Calculated properties

crystal	symmetry	system	theory	remark	ΔH_f [eV/atom]	experiment
AlInN2	Pm	-	GGA-PBEsol	doubtful: it includes the strain energy of another functional's geometry	-0.64	-
Al2ScYN4	Cmmm	-	PET-OMat-S (machine-learned potential)	-	-1.25	-
CoNiGeSi	P21	-	GGA-PBEsol	-	-0.42	-
NbTa5N6	P-62m	-	r²SCAN	-	-1.37	-
rock-salt TiN	Fm-3m	-	GGA-PBE	doubtful: it includes the strain energy of another functional's geometry	-1.73	formation enthalpy = -336.07 kJ/mol (298 K)
Ni2PtCoSi4	Pm	-	r²SCAN	-	-0.52	-
Zn3SeTe2	Cm	-	GGA-PBE	-	-0.54	-
Ta2ZrC3	P-3m1	-	PET-OMAD-S (machine-learned potential)	-	-0.83	-
CdAuSb	F-43m	-	PBE+D3(BJ)	doubtful: it includes the strain energy of another functional's geometry	-0.06	-
α-ThSi2-type LaSi2	I41/amd	-	LDA	doubtful: it includes the strain energy of another functional's geometry	-0.66	formation enthalpy = -44.4 kcal/mol (298 K)
ZrCdY2O6	P2_1/c	-	GGA-PBE	-	-2.95	-
KRbZrF6	P-3m1	-	vdW-DF	-	-3.70	-
Pt3Co2Ru2Ge2Si2	P3m1	-	GGA-PBEsol	-	-0.22	-
BiInF4	P2_1	-	GGA-PBEsol	doubtful: it includes the strain energy of another functional's geometry	-2.06	-
rocksalt ZrC	-	-	LDA	doubtful: it includes the strain energy of another functional's geometry	-0.93	formation enthalpy = -201.1 kJ/mol (298 K)
Co2GeSi	P2_1	-	LDA	-	-0.53	-
Mn2CsP2	I4/mmm	-	PET-OMat-S (machine-learned potential)	-	-0.50	-
GaAlYN3	Cc	-	GGA-PBEsol	-	-1.23	-
TlLi3Te3	Pm-3m	-	revPBE	-	-0.51	-
RuHfSr2O6	I4/m	-	GGA-PBEsol	-	-2.69	-
K2Rb3CsBr6	Cmmm	-	GGA-PBE	-	-1.78	-
BiSeI	Pnma	-	AM05	doubtful: it relaxed to a cell whose proportions differ from the given one's by over 8%	-0.47	formation enthalpy = -102.4 kJ/mol (powder, 298 K, EMF with an ionic-liquid electrolyte)
Sn3N4	I-43d	-	GGA-PBEsol	-	0.23	-
SnGeSi	C2/m	-	PW91	doubtful: it includes the strain energy of another functional's geometry	0.08	-
SnO2	P6_422	-	GGA-PBE	doubtful: it includes the strain energy of another functional's geometry	-1.25	SnO2 (rutile, P42/mnm): formation enthalpy = -138.8 kcal/mol
HfTiZrNbO8	P2	-	LDA	-	-3.53	-
FeSe	P4/nmm	-	GGA-PBE	doubtful: it includes the strain energy of another functional's geometry	-0.24	formation enthalpy = -75.3 kJ/mol (298 K)
FeNiSe2	P-3m1	-	MACE-MPA-0 (machine-learned potential)	-	-0.16	-
IrTe2	C2/m	-	GGA-PBEsol	doubtful	-0.30	-
GeBiSbTe4	R3m	freestanding sheet, 1 layer	r2SCAN+rVV10	doubtful: it includes the strain energy of another functional's geometry	-0.10	-
PbSnI4	R-3m	-	LDA	-	-0.89	-
Sc2Ta2GaAs	F222	-	GGA-PBE	-	-0.51	-